| Formula | Space group | System | Theory | Remark | Result | experiment |
|---|---|---|---|---|---|---|
| Sc₃Ti₃Ru₂Al₄ | I4/mmm | - | HSE06 | without LO-TO splitting | highest zone-center phonon frequency 368 cm-1 | - |
| NbCuB | P6̄2m | - | HSE06 | doubtful: it includes the strain energy of another functional's geometry | formation energy -0.23 eV/atom | - |
| Ti₂SSe₃ | Pm | uniaxial strain ∥ [100]: +3% | r2SCAN+D3(BJ) | - | density of states within about 0.2 eV of the Fermi level 0.188 states/eV per atom; energy relative to the unstrained cell 2.127 meV/atom; uniaxial stress, positive in tension 0.995 GPa | - |
| SrMgAsI | R3̄m | - | HISS | - | calculated band gap 2.69 eV | - |
| MgGa | P-6m2 | - | r²SCAN | - | volume 19.3 Å³/atom | MgGa (I41/a): volume = 19.16 Å³/atom (diffraction) |
| Ta3TiV2N6 | P-6 | - | r²SCAN | - | formation energy -1.32 eV/atom | - |
| BaCaZn2Al2 | P-3m1 | - | PBEsol | - | density of states within about 0.2 eV of the Fermi level 0.474 states/eV per atom; shear modulus (Hill average) 31.23 GPa; Young's modulus (Hill average) 76.02 GPa; elastic constant C11 107.7 GPa; elastic constant C12 23.51 GPa; elastic constant C13 19.86 GPa | - |
| PdCu₄Sb | F4̄3m | - | r²SCAN | - | lattice constant a 6.917 Å; density 9.683 g/cm³; mean distance to the nearest neighbour 2.579 Å; shortest distance from Sb to its first shell of neighbours 2.869 Å; longest distance from Sb to its first shell of neighbours 2.995 Å | - |
| PtPdNi₂Si₂ | P4mm | - | OFR2 | - | formation energy -0.65 eV/atom | - |
| CsTlIn₂I₄ | P2/m | - | LAK | doubtful: it includes the strain energy of another functional's geometry | formation energy -1.11 eV/atom | - |
| Y₄BNS₂ | P2/m | - | LDA | - | volume 18.0 Å³/atom | - |
| RbKAuAs | P2₁/m | - | r²SCAN | - | volume 31.2 Å³/atom | - |
| Cd₃Be₂SeTe₄ | I4̄m2 | - | PET-OMat-S+D3(BJ) (machine-learned potential) | - | volume 27.8 Å³/atom | - |
| Cs₃RbNa₂As₂ | P3m1 | - | SG4 | without LO-TO splitting | highest zone-center phonon frequency 151 cm-1 | - |
| Y₃Au₂Ga | P4/mmm | - | PET-MAD-S 1.6 (machine-learned potential) | - | volume 23.1 Å³/atom | - |
| Rb₂SrCdAs₂ | P4̄m2 | - | HSE06 | - | calculated smallest direct gap 1.200 eV | - |
| TaTiMoS₆ | P3m1 | - | rVV10 | - | lowest optical phonon at the zone centre (negative if imaginary) 20.73 cm⁻¹ | - |
| L12 VRh₃ | - | uniaxial strain ∥ [111]: -0.75% | MACE-MPA-0 (machine-learned potential) | without LO-TO splitting | highest zone-center phonon frequency 205 cm-1 | - |
| Y₂AlSi₂ | C2/m | - | PBEsol | - | density of states within about 0.4 eV of the Fermi level 0.475 states/eV per atom | - |
| WPt | Amm2 | - | HSE06 | - | bulk modulus 324 GPa | - |
| Sr₄CdHgAs₄ | Cm | - | HISS | - | volume 28.8 Å³/atom | - |
| BaCuSn₃ | I4mm | -1% (100) biaxial strain | optB88-vdW | - | volume 27.8 Å³/atom | - |
| Ba₂Sr₂SbBr₅ | Immm | - | revM06 | - | calculated band gap 3.22 eV | - |
| WAlSeS3 | Amm2 | - | SevenNet-l3i5 (machine-learned potential) | - | highest zone-centre vibration of the computed cell 446.5 cm⁻¹ | - |